Simulation summary

HfTiZnN [Cmcm, No. 63] was studied in r2SCAN, where its volume per atom equals 13.7 Å3/atom.
Y8Te3Se3S [R-3m, No. 166] was studied in r2SCAN+rVV10, where its volume per atom equals 27.0 Å3/atom.
La3Pt2Ga3 [P-62m, No. 189] was studied in r2SCAN, where its volume per atom equals 24.1 Å3/atom.
Within r2SCAN, Cu2In2O5 [P2/c] is found to have a volume per atom of 11.9 Å3/atom. Experiment gives Cu2In2O5 (Pna21) a volume of 11.85 Å³/atom (diffraction).